Simulation summary

| Compound | Symmetry | System | Method | Volume [Å^3/atom] | experiment |
|---|---|---|---|---|---|
| NaVO₂ | C2/m, No. 12 | +1.6% biaxial strain in the (100) plane | PBEsol | 10.2 | - |
| Ba₂PbNb₃O₉ | P4/mmm, No. 123 | at 5 GPa | r2SCAN | 13.3 | - |
| NaYF₄ | R3̄m, No. 166 | at 7.5 GPa | PBE | 12.9 | - |
| ZrTiSiGe | Pmm2, No. 25 | - | PBE | 17.3 | - |
| zinc-blende ZnS | - | - | revPBE+D3(BJ) | 19.2 | volume = 19.78 Å³/atom (diffraction) |
| BaPbSn₂O₆ | I4mm, No. 107 | - | MACE-MPA-0 (machine-learned potential) | 14.5 | - |
| La2RhZn | P4/mmm | - | PET-OMat-S (machine-learned potential) | 25.0 | - |
| Ga₃As₂Bi | I4̄m2, No. 119 | - | PBE | 26.7 | - |
| SnSi₂Ge₃ | Cc, No. 9 | +0.75% biaxial strain in the (001) plane | GFN1-xTB (tight binding) | 24.6 | - |
| Ge₂Sc₂SeTe₄ | Cm, No. 8 | - | PBEsol | 26.9 | - |
| PbRuO₃ | Pm3̄m, No. 221 | - | PBEsol | 12.1 | - |
| CdHgZn₂S₄ | P3m1, No. 156 | - | MACE-MPA-0 (machine-learned potential) | 23.3 | - |